DFT results

According to PET-MAD-S 1.6 (machine-learned potential), a sheet of Hf2STe3 (C2/m) (1 layer) (remark: doubtful: it includes the strain energy of another functional's geometry) has a formation energy of -1.18 eV/atom.

At the GGA-PBEsol level, Fe incorporated on the Sn sublattice in CsRbSnI<sub>6</sub> (F-43m, no. 216) (1 in every 4 substituted) (remark: doubtful: the moment doesn't fit the electron count, so bands are partly filled on this k-mesh) shows a theoretical gap between filled and empty levels of 0.000 eV.

According to GGA-PBEsol, Rh<sub>4</sub>Ni<sub>5</sub>(100) surface (I4/mmm, no. 139) (7.7 Å thick layer) has a surface energy of 2.80 J/m2.

According to HSE, a neutral Ba vacancy in Ba<sub>2</sub>CaBiO<sub>6</sub> (R-3, no. 148) (30-atom host supercell, chemical potentials taken from the elemental phases) (remark: doubtful: it includes the strain energy of another functional's geometry) has a formation energy of 11.19 eV.

According to r2SCAN+D3(BJ), ZrTaCSn(10-10) surface (P-3m1, no. 164) (11.4 Å thick layer) has a work function of 3.68 eV.

According to SCAN+rVV10, vanadium incorporated on the Hg sublattice (site 4 of 4) in Hg<sub>7</sub>STe<sub>6</sub> (I-4m2, no. 119) (1 in every 14 substituted) (remark: doubtful: the moment doesn't fit the electron count, so bands are partly filled on this k-mesh) has a theoretical gap between filled and empty levels of 0.000 eV.

According to r2SCAN0, CaF2 (Fm-3m) has a theoretical band gap of 10.45 eV. Experiment gives CaF2 (Fm-3m) a band gap of 12.2 eV.

According to r2SCAN+rVV10, a 2D form of orthorhombic germanium monosulfide (4-layer slab) has an electron affinity of 3.57 eV. Experiment gives GeS (Pnma) an electron affinity of 4.11 eV (photoemission ionisation energy minus band gap).

At the GGA-PBEsol level, a neutral C vacancy (site 2 of 3) in CrHfCN (P3m1, no. 156) (48-atom host supercell, chemical potentials taken from the elemental phases) shows a formation energy of 0.84 eV.

At the r²SCAN level, Zr<sub>3</sub>Zn<sub>2</sub>O(001) surface (P4<sub>1</sub>32, no. 213) (3.6 Å thick layer) shows a work function of 3.35 eV.

According to r2SCAN+SOC, a neutral Sr vacancy in SrPt2GaGe (P4/nmm) (30-atom cell) has a density of states within about 0.4 eV of the Fermi level of 0.521 states/eV per atom.

According to GGA-PBEsol, Ba<sub>2</sub>MoO<sub>4</sub>(001) surface (I4/mmm, no. 139) (6.7 Å thick layer) has a density of states within about 0.2 eV of the Fermi level of 0.488 states/eV per atom.

At the r²SCAN level, neutral antisite Te on the Rh sublattice (4-fold site) in Rh<sub>2</sub>Te (P31m, no. 157) (supercell size: 27 atoms) (remark: doubtful: a label or description may not fit the structure that was computed) shows a density of states within about 0.4 eV of the Fermi level of 0.438 states/eV per atom.

At the r²SCAN level, MoCo<sub>2</sub>Al(110) surface (P4/mmm, no. 123) (9.5 Å thick layer) shows a theoretical band gap of 0.00 eV.

According to DFT-LDA, Cd incorporated on the Cu sublattice in Mg<sub>3</sub>Y<sub>3</sub>PdCuGa (P-6, no. 174) (16.7% Cd substitution) has a density of states within about 0.4 eV of the Fermi level of 0.732 states/eV per atom.

At the r2SCAN+SOC level, Mg<sub>3</sub>PtAu<sub>2</sub>(110) surface (P4/mmm, no. 123) (4.5 Å thick layer) (remark: doubtful: it includes the strain energy of another functional's geometry) shows a surface energy of 1.06 J/m2.

At the GGA-PBEsol level, a neutral Te vacancy (next to 4 Cd and 2 Mg) in ordered Mg<sub>0.5</sub>Cd<sub>0.5</sub>Te (C2/m, no. 12) (48-atom host supercell, chemical potentials taken from the elemental phases) shows a formation energy of 0.94 eV.

At the r²SCAN level, Ge incorporated on the C sublattice in Hf<sub>4</sub>SiC<sub>2</sub> (P2<sub>1</sub>/m, no. 11) (1 in every 8 substituted) shows a substitution energy of 2.50 eV.

According to AM05, Ba<sub>2</sub>Hf<sub>3</sub>O<sub>8</sub> (C2/m, no. 12) (remark: doubtful) has a hole mass (harmonic mean over directions) of 2.931 m_e.

At the HSE level, Cs<sub>2</sub>PbCl<sub>2</sub>Br<sub>2</sub>(100) surface (I4/mmm, no. 139) (5.6 Å thick layer) shows an electron affinity of 1.76 eV.

According to SevenNet-l3i5 (machine-learned potential), Ca<sub>5</sub>Ir<sub>3</sub>S<sub>9</sub>O<sub>3</sub> (P-62m, no. 189) has a volume of 20.2 Å³/atom.

At the Stillinger-Weber (force field) level, ordered Cd<sub>0.75</sub>Hg<sub>0.25</sub>Se(010) surface (Pmn2<sub>1</sub>, no. 31) (14.9 Å thick layer) shows a surface energy of 0.57 J/m2.

According to GGA-PBEsol, BaNi<sub>2</sub>Si(10-10) surface (P6<sub>3</sub>/mmc, no. 194) (13.9 Å thick layer) has a surface energy of 1.41 J/m2.

At the HSE level, a neutral F vacancy (5-fold site) in Cs<sub>2</sub>ZnF<sub>5</sub> (P4/mmm, no. 123) (32-atom host supercell, chemical potentials taken from the elemental phases) (remark: doubtful: it includes the strain energy of another functional's geometry) shows a formation energy of -0.45 eV.